Within GGA-PBEsol, SiSe2 (space group Cc) is found to have a mean Se-site bond distance (CN = 2) of 2.300 Å.
P (space group No. 166) (at a pressure of 2 GPa) was studied in HSE06+D3, where its calculated lowest direct band-gap energy E_dir equals 3.030 eV. When P (orthorhombic layered black phosphorus, Cmce) at ambient pressure is measured, the band gap is 0.3 eV (electrical measurements).
NbPdGa (space group No. 194) was studied in r²SCAN, where its phonon contribution to the basal-plane electrical resistivity at 300 K equals 59.21 uOhm cm, its 300 K lattice-scattering resistivity along c equals 18.75 uOhm cm, its electron-phonon coupling constant λ equals 0.689 and its electronic MFP λe (T = 300 K) equals 3.208 nm.
Mg2Pb3S3Se2 (space group No. 166) was studied in r²SCAN+SOC, where its heat of formation equals -0.91 eV/atom.
Within HSE03, Al5N2P2As (space group No. 160) is found to have an average DOS within approximately ±0.2 eV of the Fermi level of 0.025 states/eV per atom.
Within r²SCAN, Zn4OTe3 (space group P-43m) (+3% biaxial strain in the (001) plane, other dimensions held) is found to have a calculated energy gap of 0.00 eV.
SrHg3Ga (space group No. 107) (under uniaxial strain of -1.5% in the [100] direction) was studied in GGA-PBEsol (remark: without LO-TO splitting), where its maximum zone-center phonon frequency (no LO-TO splitting) equals 182 1/cm.
Within HSE12, EuPo (space group No. 225) is found to have a cell volume per atom of 39.2 A^3/atom. When it is measured, the volume is 37.93 Å³/atom (diffraction).
Within MACE-MPA-0 (machine-learned potential), Mg2Ni4AsP3 (space group Amm2) (+5.4% shear strain between [100] and [001]) is found to have a lowest zone-center optical phonon frequency (negative if imaginary) of 38.67 1/cm.
Within PET-MAD-S 1.6 (machine-learned potential), LuCuCd (space group No. 194) (remark: without LO-TO splitting) is found to have a maximum zone-center phonon frequency (no LO-TO splitting) of 175 1/cm.
Within vdW-DF3-opt1, PbMgBiH (space group No. 129) is found to have a cell volume per atom of 22.6 A^3/atom.
Within MS2, TaSi (space group Immm) is found to have an average DOS within approximately ±0.2 eV of the Fermi level of 0.210 states/eV per atom and an average electron speed at the Fermi level of 3.879 10⁵ m/s.
Within LDA, LaAuS2 (space group No. 12) is found to have a cell volume per atom of 25.9 A^3/atom.
Within HSE, Tl2S (space group No. 164) is found to have a lowest zone-center optical phonon frequency (negative if imaginary) of 42.30 1/cm.
Within rMS-RPBEl, TaAu (space group No. 123) (superlattice with 3/3 periodicity) is found to have a cell volume per atom of 17.4 A^3/atom.
LiSc2NbO6 (space group No. 146) ((0001) biaxial strain, ε = +3%) was studied in r²SCAN, where its E_strain equals 19.93 meV/atom and its mean biaxial stress (tension positive) equals 8.913 GPa.